r2SCAN+rVV10 gives Sr5GeBi2 (Pnma, orthorhombic) a formation energy per atom of -1.0 eV/atom. r2SCAN predicts that Y10RuAl3 (P6_3/mmc, hexagonal) has a formation energy per atom of -0.3 eV/atom. r2SCAN gives Ba2ScF8 (C2/m, monoclinic) a formation energy per atom of -3.8 eV/atom. r2SCAN predicts that BaCaMg17 (R3m) has a formation energy per atom of 0.0 eV/atom. r2SCAN predicts that Ce3Al (Pm-3m, cubic) has a formation energy per atom of -0.2 eV/atom. Experimentally, Ce3Al (P63/mmc) has a formation enthalpy of -108 kJ/mol (powder, 300 K, direct isoperibol calorimetry). r2SCAN predicts that CrAl3 (I4/mmm, tetragonal) has a formation energy per atom of -0.2 eV/atom. In experiments on CrAl3 (phase not stated), the formation enthalpy is -12 kcal/mol, or -0.13 eV/atom (298 K). r2SCAN predicts that La6Pt13Ga4 (Im-3m) has a formation energy per atom of -1.1 eV/atom. r2SCAN gives δ-Cu7In3 a formation energy per atom of 0.0 eV/atom. In the lab, it shows a formation enthalpy of -85 kJ/mol (δ). r2SCAN predicts that KCu2VS4 (Ama2, orthorhombic) has a formation energy per atom of -1.0 eV/atom. r2SCAN+rVV10 predicts that Ca2MgBr6 (C2/m, monoclinic) has a formation energy per atom of -2.1 eV/atom. r2SCAN predicts that RbCd(SCN)3 (P2_1/c, monoclinic) has a formation energy per atom of -0.2 eV/atom. r2SCAN predicts that LaRuIn4 (Pmma, orthorhombic) has a formation energy per atom of -0.5 eV/atom.